According to DFT-r2SCAN, Sr2NiH6 (space group Cmce) has a bulk modulus of 46 GPa. At the r²SCAN+rVV10 level, Zn2BeTe2Se (space group Cmc21, #36) shows a formation energy of -0.61 eV per atom. According to DFT-r2SCAN, the (10-11) surface of Sc2BS (space group R-3m) has a surface energy of 0.55 J/m². According to r²SCAN+DMFT at 600 K with no U on the anions, paramagnetic, from the conductivity under 0.5 eV, LiNi3O4 (space group Pm-3m, #221) (double counting: following, bands: r2scan, kelvin: 600, wavelength: 5000) has a plasma energy of the conductivity under 0.5 eV by DMFT of 2.69 eV. According to phonons alone in r²SCAN, at 300 K, C54-TiSi2 (spin-orbit: if heavy) has a phonon-limited resistivity at 300 K in r2SCAN, with any correction for spin-orbit coupling of 11.15 μΩ cm and a mean free path of electrons at 300 K in r2SCAN, with any correction for spin-orbit coupling of 12.1 nm. At the r²SCAN+rVV10 level, KSc2ZrO2N2 (space group R-3m, #166) shows a shear modulus of 105 GPa and a Young's modulus of 257 GPa. According to r²SCAN+rVV10, CsI2Cl5 (space group P21/m, #11) has a density of 3.60 g/cm³ and a cohesive energy of 2.15 eV/atom. At the r²SCAN+U level, Mo2O3(PO4)2 (space group Pc, #7) shows a volume of 14.1 Å³ per atom. Measurements on Mo2O3(PO4)2 (Pnma) find a volume of 13.79 Å³/atom (diffraction). At the DFT-r2SCAN level, MnGe7O16 (space group Cmmm, #65) (temperature: 300) (remark: without scattering by spins) shows a lattice thermal conductivity in its best direction at 300 K by the Boltzmann equation in r2SCAN of 57.43 W/(m K), a mean lattice thermal conductivity with one isotope of each element at 300 K by the Boltzmann equation in r2SCAN of 39.16 W/(m K), a lattice thermal conductivity along a at 300 K by the Boltzmann equation in r2SCAN of 27.31 W/(m K), a lattice thermal conductivity along b at 300 K by the Boltzmann equation in r2SCAN of 27.91 W/(m K) and a lattice thermal conductivity along c at 300 K by the Boltzmann equation in r2SCAN of 57.43 W/(m K). At the optB86b-vdW level, BS (space group C2/m) shows a magnetic moment of 0.00 μB per atom. According to r²SCAN+rVV10, BiScO4 (space group P-421m, #113) has a formation energy of -2.19 eV per atom. According to r²SCAN+U, quasi-harmonic to first order, Li2CrO3 (space group C2/m, #12) has a mean linear thermal expansion at 300 K by r2SCAN+U of 20.1 10⁻⁶/K, a mean Grüneisen parameter at 300 K by r2SCAN+U of 1.95 and a thermal pressure coefficient at 300 K by r2SCAN+U of 7.13 MPa/K. According to DFT-r2SCAN, Ti6GaSbH2 (space group P4/mmm, #123) has a volume of 13.7 Å³ per atom. At the DFT-r2SCAN level, Ca4AuTe3 (space group Pm-3m) shows a root-mean-square Fermi velocity of 2.80 10⁵ m/s, a plasma frequency along a of 1.76 eV, a plasma frequency along b of 1.76 eV and a plasma frequency along c of 1.76 eV. At the DFT-r2SCAN level, In3Ir4Sb3Te6 (space group R3, #146) shows a density of 8.94 g/cm³, an energy above competing phases of 121 meV/atom and a cohesive energy of 3.89 eV/atom. According to r²SCAN+rVV10, RbCaI3 (space group Pnma) has a magnetic moment of 0.00 μB per atom.